Computed values

Calculations on lithium niobite (LiNbO$_2$) (biaxial ε$_∥$ = -2%, (10$\bar{1}$0) plane) with r²SCAN yield a lowest zone-center optical phonon frequency (negative if imaginary) of 78.95 cm-1, a mean clamped-ion dielectric constant of 8.334 and a static refractive index n(0) averaged over directions of 2.887.

Experimentally, unstrained BN (cubic, F-43m) has a band gap of 6.4 eV. Calculations on BN (#216) (under uniaxial strain of -1.5% in the [111] direction) with PBE0-1/3 yield a calculated energy band gap of 7.2 eV.

With GGA-PBEsol, we obtain for LiTiRhPb (#216) (at p = 2.5 GPa) an average volume per atom of 15 Å3/atom.

With WC, we obtain for MgZnY (#189) an average volume per atom of 23 Å3/atom.

With evGW0@r2SCAN, we obtain for LaAuSO$_2$ (#4) ((001) in-plane biaxial strain of -3.6%, no out-of-plane cell relaxation) a calculated energy band gap of 3.1 eV.

Calculations on Y$_3$Ru$_2$Ga (#123) with PBEsol+DMFT yield a largest long-lived d-shell local moment in the paramagnetic state of 0.084 μB, a largest unscreened (instantaneous) d-shell local moment of 1.451 μB and a quasiparticle mass enhancement of 1.060.

In the lab, SnO2 (P42/mnm) shows a formation enthalpy of -138.1 kcal/mol, or -1.996 eV/atom (291 K). Calculations on alpha-PbO2-type SnO$_2$ with r2SCAN+D3(BJ)-ATM (remark: doubtful: it includes the strain energy of another functional's geometry) yield a heat of formation of -1.9 eV/atom.

With r2SCAN+D3(BJ), we obtain for SrPdF$_6$ (#225) (biaxial ε$_∥$ = +3%, (001) plane) an average volume per atom of 21 Å3/atom.

With r²SCAN, we obtain for PdCo8 (I4/mmm) a N(E) within ~0.2 eV of E$_F$ of 0.722 states/eV per atom, a spin polarization ratio near the Fermi energy of -64.15 % and a maximum site-projected spin moment of 1.976 μB.

With HSE, we obtain for InGa$_2$AlSbAs$_3$ (#38) a CBM effective mass of 0.06 m₀.

Calculations on NaAsSe3 (C2/m) with GGA-PBEsol yield a directionally averaged hole effective mass (harmonic mean) of 0.232 m₀, an arithmetic mean of the Voigt and Reuss shear moduli of 4.62 GPa, a VRH Young's modulus of 13.00 GPa, a Hill-averaged Poisson ratio of 0.407 and an aggregate compressional wave velocity V$_P$ of 2.631 km/s.

With LDA, we obtain for RhTi$_3$ (#221) an average volume per atom of 15 Å3/atom.

Calculations on Rb$_5$AgSOTe (#99) with SevenNet-l3i5 (machine-learned potential) yield a lowest zone-center optical phonon frequency (negative if imaginary) of 13.69 cm-1.

With RPA@r2SCAN, we obtain for HfAg$_5$ (#123) a heat of formation of 0.1 eV/atom.

With GGA-PBEsol, we obtain for SrPdH$_4$ (#71) (remark: without LO-TO splitting) an ω$_{max}$(Γ) of 1922 cm-1.

Measurements on VSe (P63/mmc) find a volume of 16.59 Å³/atom (diffraction). Calculations on VSe (#187) with PET-OMAD-S (machine-learned potential) yield an average volume per atom of 15 Å3/atom.

With PBEsol+U, we obtain for BaCo$_2$F$_6$ (#162) (under uniaxial strain of +0.8% in the [11$\bar{2}$0] direction) a maximum site-projected spin moment of 2.773 μB.

In experiments on MnPt3 (Pm-3m), the ordered moment is 3.6 μB (Cu3Au type, for Mn, 77 K, neutron diffraction and magnetization). With HSE12s, we obtain for L12 MnPt$_3$ (#221) a N(E) within ~0.2 eV of E$_F$ of 0.447 states/eV per atom, a spin polarization ratio near the Fermi energy of 7.60 % and a maximum site-projected spin moment of 4.468 μB.

Calculations on LiBaScAs$_2$ (#119) with LDA yield a directionally averaged hole effective mass (harmonic mean) of 0.491 m₀.

Calculations on ordered PbSe$_{0.5}$Te$_{0.5}$ (#166) with GGA-PBEsol yield an average volume per atom of 31 Å3/atom.

Calculations on AgAlSe$_2$ (#156) (under uniaxial strain of +1.5% in the [1$\bar{1}$00] direction) with HSE yield a mean strain normal to the load axis of -0.404 %.

With r2SCAN+SOC, we obtain for AlB3Sb3As (Pm) an average volume per atom of 19 Å3/atom.

With LDA, we obtain for AuAgCu (#44) an average volume per atom of 15 Å3/atom.

Experimentally, InTe (I4/mcm) has a band gap of 0.22 eV (polycrystal, optical absorption). With rVV10, we obtain for InTe (#166) a calculated energy band gap of 0.0 eV.